nitratine (NaNO3) (space group R-3c), -1% biaxial strain in the (0001) plane by PBE+D3 => volume 12.5 Å³ per atom; vs observed: unstrained NaNO3 (R-3c): volume = 12.69 Å³/atom (diffraction)
TaCrN2 (space group P-6m2, #187), at 6 GPa by revTPSS => magnetic moment 0.21 μB per atom
BaPbSn2O6 (space group Amm2, #38), -1.6% biaxial strain in the (001) plane by PET-OMat-S (machine-learned potential) => volume 14.2 Å³ per atom
CdSnS3 (space group R3m) by PBE+D3 => density of states within about 0.2 eV of the Fermi level 0.240 states/eV per atom